Ag2Zn3Ga2 in C2/m, (001) surface, 19.6-Å-thick slab / r²SCAN+SOC / work function Φ 4.47 eV
TaReSi in P-62m, (10-10) surface, 17.8-Å-thick slab / LDA / calculated E_gap 0.00 eV; vs experimental value: bulk TaReSi (Ima2): band gap 0 eV (a metal, no gap)
molybdenum mononitride in P63/mmc, Ce_Mo defect (site 1 of 2), sublattice concentration 1/16 / HSE06 / electronic density of states near the Fermi level (within about 0.4 eV) 0.292 states/eV per atom
ZrTiS2Se2 in C2/m / r²SCAN+D3(BJ) / lattice parameter a 6.238 Å / unit-cell parameter b 3.605 Å / c-axis length 11.81 Å / density 4.514 g/cm^3 / ⟨d_NN⟩ 2.559 Å / Zr–neighbour distance averaged over the 6 closest atoms 2.654 Å
η2-AlCu, Sn_Cu defect (site 3 of 3), sublattice concentration 1/15 / PBEsol / electronic density of states near the Fermi level (within about 0.4 eV) 0.255 states/eV per atom
LuAlLa6O2 in Pmma / MACE-MPA-0 (machine-learned potential) / Debye temperature from elastic constants 245.5 K
HgZnO2 in I-42d, (110) surface, 7.0 Å film / PBEsol / electron affinity (EA) 4.87 eV
Ca3Sn in P63/mmc, (0001) surface, 11.1-Å-thick slab / r²SCAN+D3(BJ) / E_surf 0.85 J/m^2